Simulation summary

tetragonal Na2HgO2 (space group I4/mmm), Zn_Na center, substituted fraction x = 1/10 / PBE / a-axis lattice constant 3.418 Å / lattice constant c 13.57 Å / average nearest-neighbor distance at the 5-coordinate dopant site 2.171 Å / relative change in volume per atom -2.401 %
Cd2SSe (space group R-3m), (11-20) surface, 7.9 Å film / PBE / surface energy per unit area 0.42 J m-2
monoclinic ordered InTe0.5Se0.5 (space group Cm), 2D sheet, 1 layer thick / rev-vdW-DF2 (remark: doubtful) / E_vac − E_CBM 4.55 eV
monoclinic OsRuP4 (space group P2_1/c) / PBEsol / longitudinal acoustic velocity (polycrystalline average) 7.306 km/s / transverse sound velocity vt of the polycrystalline aggregate 4.423 km/s / Debye temperature from elastic constants 597.8 K
β-Ga2O3 (space group C2/m), (100) surface, 12.1 Å film / r2SCAN (remark: doubtful: it includes the strain energy of another functional's geometry) / surface energy per unit area 0.73 J m-2
3C-SiC(110), slab thickness 20.1 Å, H-passivated / PBEsol / E_vac − E_VBM 5.04 eV
GaAl3O6 (space group R3), Zn substituting for Al (site 1 of 3), 1 in 12 / PET-OMat-S (machine-learned potential) / energy of substitution 5.35 eV
2H-TaSe2 (space group P6_3/mmc), V_Ta× center, supercell size: 24 atoms / r2SCAN (remark: doubtful) / density of states within about 0.4 eV of the Fermi energy 0.524 states/eV per atom
tetragonal Ba2Pb2ZrNb3O12 (space group I4mm) / PBE (remark: doubtful: it includes the strain energy of another functional's geometry) / energy of mixing ΔE_mix (reference states: BaPbNb2O6 and BaPbZr2O6, both in space group P4/mmm) 12.09 meV per atom
monoclinic Al4Hf2C5 (space group C2/m), Ta_Hf center, substituted fraction x = 1/6 / LAK / density of states within about 0.4 eV of the Fermi energy 0.117 states/eV per atom
tetragonal SnPbSi2Ge4 (space group I-4), V_Pb× center, 32-atom simulation cell, with respect to the elemental phases / MACE-MPA-0 (machine-learned potential) / defect formation enthalpy ΔHf 1.30 eV
Sb2Ge3O9 (space group P63/m), sheet, 2 layers / r2SCAN+rVV10 / computed bandgap 3.89 eV
rhombohedral ordered In0.5Ga0.5AlO3 (space group R3), V_Ga× center, 40-atom simulation cell, with respect to the elemental phases / PBEsol / defect formation enthalpy ΔHf 9.20 eV
Li8SeS3 (space group Pm-3m) / PBEsol / hole conductivity effective mass (directional harmonic mean) 0.657 mₑ / Hill shear modulus 31.71 GPa / Hill Young's modulus EH 75.31 GPa / highest zone-center phonon frequency of the computed cell 507.1 cm⁻¹ / energy of mixing ΔE_mix (reference states: Li2Se and Li2S, both in space group Fm-3m) 5.031 meV per atom / polycrystalline Poisson's ratio ν (Hill average) 0.188
monoclinic In3Se2S (space group Cm) / PET-OMAD-S+D3(BJ) (machine-learned potential) / Hill shear modulus 18.49 GPa / Hill Young's modulus EH 46.99 GPa / polycrystalline Poisson's ratio ν (Hill average) 0.271
monoclinic GeSi2 (space group C2/m), V_Ge× center, biaxial ε∥ = -3% in (001) ({311} in cubic indices), 36 atoms/cell / PBEsol / avg. 1NN radial relaxation around the defect (+ outward, − inward) -0.392 Å / largest host-atom relaxation distance 0.544 Å
Mg5Se2Te3 (space group C2/m), (100) surface, 9.2 Å film / PBEsol+D3 / E_vac − E_VBM 5.23 eV
tetragonal LaYAl2O6 (space group I-42m) / PBEsol / a-axis lattice constant 5.262 Å / lattice constant c 7.546 Å / calculated density 6.004 g/cm3 / mean nearest-neighbour (NN) spacing 1.995 Å / Al–neighbour distance averaged over the 6 closest atoms 1.896 Å
orthorhombic ordered GeS0.5Se0.5 (space group Pmc2_1), 2D sheet, 2-layer-thick film / HSE06@PBE / computed minimum direct energy gap 1.852 eV [measured: bulk GeS0.5Se0.5 (alloy, Pnma): smallest direct gap = 1.38 eV (polarised absorption and photoreflectance)]
orthorhombic ordered Zr0.5Ti0.5Si2(010) (space group Pmmn), 3.6 Å thick film / PBE+rVV10L / density of states within about 0.2 eV of the Fermi energy 0.441 states/eV per atom
ScGe2SbTe5 (space group P3m1), neutral Te vacancy (next to 3 Sb), 36-atom cell, from the pure elements / rev-vdW-DF2 (remark: doubtful) / defect formation enthalpy ΔHf 1.70 eV
SnSeTe, As_Se center in a sheet, dopant: As, 25% / PBE (remark: doubtful) / work function Φ 5.01 eV
rhombohedral Zr2CN (space group R-3m), Si_C center, substituted fraction x = 1/8 / r2SCAN / density of states within about 0.4 eV of the Fermi energy 0.273 states/eV per atom
GeSi3 (space group R3m), Ga substituting for Ge (site 2 of 4), 1 in 12 / PBEsol / a-axis lattice constant 3.890 Å / lattice constant c 76.13 Å / average nearest-neighbor distance at the 4-coordinate dopant site 2.400 Å / relative change in volume per atom 0.104 %
tetragonal PbZnO2 (space group P4mm), 2D sheet, 3-layer-thick film / rVV10 (remark: doubtful) / E_vac − E_CBM 4.55 eV
monoclinic ZrSnS4 (space group P2/m), 2D sheet, 1 layer thick / MACE-MPA-0+D3(BJ) (machine-learned potential) / cleavage energy Ecl 0.45 J m-2
rhombohedral Sc2In2Al3N7 (space group R3m) / vdW-DF-cx (remark: doubtful: it includes the strain energy of another functional's geometry) / formation energy from the elements -1.26 eV atom⁻¹
tetragonal ordered Mg0.2Hg0.8S(100) (space group I-4m2), 6.2 Å thick film / PBEsol / computed bandgap 0.84 eV
BN (space group F-43m), (110) surface, 5.1 Å film / SevenNet-l3i5 (machine-learned potential) / surface energy per unit area 2.15 J m-2
rhombohedral PbSnSeTe (space group R3m), Sb_Te center, dopant: Sb, 25% / AM05 / computed energy separation between the highest filled and lowest empty states 0.000 eV
Ba2LiOsO6 (space group Fm-3m), Sr substituting for Ba, 25% Sr / HSE06 / net spin magnetic moment per cell 1.998 Bohr magnetons / largest atomic spin magnetic moment 0.657 Bohr magnetons
TaMoN2 (space group P-3m1) / SevenNet-l3i5 (machine-learned potential) / Hill shear modulus 78.87 GPa / Hill Young's modulus EH 213.0 GPa / C11 380.0 GPa / C12 230.6 GPa / C13 111.5 GPa / C33 469.9 GPa